Simulation summary

We ran PET-OMAD-S (machine-learned potential) on WAlN (space group P4/nmm) and found that its elastic constant C11 is 439.0 GPa, its elastic constant C12 is 176.4 GPa, its elastic constant C13 is 90.42 GPa, its elastic constant C33 is 264.4 GPa and its elastic constant C44 is -20.26 GPa. We ran PET-OMat-S (machine-learned potential) on V2Ta5C6Si (space group R3m) and found that its elastic constant C11 is 433.4 GPa, its elastic constant C12 is 176.8 GPa, its elastic constant C13 is 173.8 GPa, its elastic constant C33 is 397.1 GPa and its elastic constant C44 is -1.67 GPa. We ran PET-OMAD-S (machine-learned potential) on ScBN2 (space group P3m1) and found that its elastic constant C11 is -777.8 GPa, its elastic constant C12 is 1078 GPa, its elastic constant C13 is 147.1 GPa, its elastic constant C33 is 365.3 GPa and its elastic constant C44 is -419.3 GPa. When Mo3Nb (space group Pm-3m) is calculated with GGA-PBE (remark: doubtful: the cell is unstable against strain in DFT), the elastic constant C11 is -24.62 GPa, the elastic constant C12 is 338.8 GPa and the elastic constant C44 is -140.4 GPa. When Pt2CoFe (space group Fm-3m) is calculated with MACE-MPA-0 (machine-learned potential) (remark: not the ground state), the elastic constant C11 is 109.4 GPa, the elastic constant C12 is 246.9 GPa and the elastic constant C44 is 122.8 GPa. We ran MACE-MPA-0 (machine-learned potential) on CsCl-type AuLi and found that its elastic constant C11 is 51.44 GPa, its elastic constant C12 is 56.50 GPa and its elastic constant C44 is 42.36 GPa. We ran r²SCAN on FeGa (space group Pm-3m) (remark: doubtful) and found that its elastic constant C11 is -60.66 GPa, its elastic constant C12 is 235.6 GPa and its elastic constant C44 is -106.8 GPa. We ran PET-OMat-S (machine-learned potential) on NiFe2Co (space group P4mm) and found that its elastic constant C11 is 300.9 GPa, its elastic constant C12 is 68.64 GPa, its elastic constant C13 is 131.2 GPa, its elastic constant C33 is 253.8 GPa and its elastic constant C44 is 65.37 GPa. We ran MACE-MPA-0 (machine-learned potential) on RuSi2 (space group Fm-3m) (cell parameters taken from NiSi2) and found that its elastic constant C11 is 186.6 GPa, its elastic constant C12 is 269.0 GPa and its elastic constant C44 is 0.43 GPa. We ran PET-OMAD-S (machine-learned potential) on AlAg2Pt2As (space group P4mm) and found that its elastic constant C11 is 143.9 GPa, its elastic constant C12 is 108.9 GPa, its elastic constant C13 is 95.55 GPa, its elastic constant C33 is 196.4 GPa and its elastic constant C44 is -53.69 GPa. When alpha-Tl is calculated with SevenNet-0 (machine-learned potential), the elastic constant C11 is 19.87 GPa, the elastic constant C12 is 29.05 GPa, the elastic constant C13 is 21.04 GPa, the elastic constant C33 is 27.56 GPa and the elastic constant C44 is -0.55 GPa. As measured, Tl (P63/mmc) has a C11 of 40.8 GPa (single crystal, 300 K), a C12 of 35.4 GPa (single crystal, 300 K), a C13 of 29.9 GPa (hexagonal, single crystal, 298 K), a C33 of 52.8 GPa (single crystal, 300 K, ultrasonic pulse-echo) and a C44 of 7.2 GPa (α-Tl, hcp). We ran GGA-PBE on CoLi4F7 (space group F-43m) (remark: doubtful: the cell is unstable against strain in DFT) and found that its elastic constant C11 is 32.17 GPa, its elastic constant C12 is 66.75 GPa and its elastic constant C44 is 25.70 GPa. When MgAl2N2F2 (space group F-43m) is calculated with SevenNet-0 (machine-learned potential), the elastic constant C11 is -82.29 GPa, the elastic constant C12 is 178.7 GPa and the elastic constant C44 is 34.49 GPa. We ran DFT-LDA on zinc-blende PbSe (remark: doubtful: the cell is unstable against strain in DFT) and found that its elastic constant C11 is 38.87 GPa, its elastic constant C12 is 37.65 GPa and its elastic constant C44 is -9.46 GPa. When AlNiWRu (space group F-43m) is calculated with PET-OMat-S (machine-learned potential) (remark: doubtful: the cell is unstable against strain in DFT), the elastic constant C11 is 177.3 GPa, the elastic constant C12 is 239.2 GPa and the elastic constant C44 is 124.8 GPa. When PtCu5 (space group R-3m) is calculated with MACE-MPA-0 (machine-learned potential), the elastic constant C11 is 86.43 GPa, the elastic constant C12 is 86.36 GPa, the elastic constant C13 is 90.61 GPa, the elastic constant C33 is 95.08 GPa and the elastic constant C44 is -5.10 GPa. We ran MACE-MPA-0 (machine-learned potential) on In2TeSe (space group P4/mmm) and found that its elastic constant C11 is 52.70 GPa, its elastic constant C12 is 35.30 GPa, its elastic constant C13 is 27.23 GPa, its elastic constant C33 is 47.50 GPa and its elastic constant C44 is -9.46 GPa. When TaWCo6 (space group P-6m2) is calculated with EAM (force field), the elastic constant C11 is 128.1 GPa, the elastic constant C12 is 388.0 GPa, the elastic constant C13 is 144.1 GPa, the elastic constant C33 is 355.1 GPa and the elastic constant C44 is 47.15 GPa. We ran PET-OMAD-S (machine-learned potential) on MgAgAuSn (space group F-43m) and found that its elastic constant C11 is 65.55 GPa, its elastic constant C12 is 81.94 GPa and its elastic constant C44 is 15.34 GPa. When NbVCSi (space group R3m) is calculated with PET-OMAD-S (machine-learned potential), the elastic constant C11 is 261.7 GPa, the elastic constant C12 is 128.7 GPa, the elastic constant C13 is 144.4 GPa, the elastic constant C33 is 334.9 GPa and the elastic constant C44 is -7.45 GPa. We ran PET-OMat-S (machine-learned potential) on Ga3ScC (space group Pm-3m) (remark: doubtful: the cell is unstable against strain in DFT) and found that its elastic constant C11 is 101.9 GPa, its elastic constant C12 is 58.67 GPa and its elastic constant C44 is -1.71 GPa. We ran MACE-MPA-0 (machine-learned potential) on PbKAs (space group P63/mmc) and found that its elastic constant C11 is 36.14 GPa, its elastic constant C12 is 44.76 GPa, its elastic constant C13 is 8.13 GPa, its elastic constant C33 is 26.03 GPa and its elastic constant C44 is 6.65 GPa. We ran SevenNet-l3i5 (machine-learned potential) on Pb2SnTiO6 (space group P4mm) and found that its elastic constant C11 is 170.2 GPa, its elastic constant C12 is 86.88 GPa, its elastic constant C13 is 48.93 GPa, its elastic constant C33 is 49.01 GPa and its elastic constant C44 is -9.91 GPa. We ran MACE-MPA-0 (machine-learned potential) on Ru (space group Im-3m) (remark: doubtful: the cell is unstable against strain in DFT) and found that its elastic constant C11 is 16.38 GPa, its elastic constant C12 is 347.1 GPa and its elastic constant C44 is 150.7 GPa.